{"formula": "stishovite (SiO2)", "sg": "P42/mnm", "case": "(001)-oriented surface, film 12.1 angstroms in thickness", "expt.": "bulk SiO2 (P42/mnm): optical gap = 8.75 eV (single crystal, 290 K, optical absorption threshold)", "xc": "HSE06", "computed electronic band gap [eV]": 4.43}
{"formula": "hexagonal ZrTi2", "sg": "P-6m2", "xc": "LDA (VWN)", "computed electronic band gap [eV]": 0.00}
{"formula": "orthorhombic Fe3CoPtNi", "sg": "Amm2", "case": "(010)-oriented surface, film 7.4 angstroms in thickness", "xc": "PBE", "computed electronic band gap [eV]": 0.00}
{"formula": "orthorhombic Ga3Al2P2As3", "sg": "Imm2", "case": "(100)-oriented surface, film 8.0 angstroms in thickness", "xc": "PBE", "remark": "doubtful: the k-points may have missed a band edge, or a crossing of bands", "computed electronic band gap [eV]": 1.23}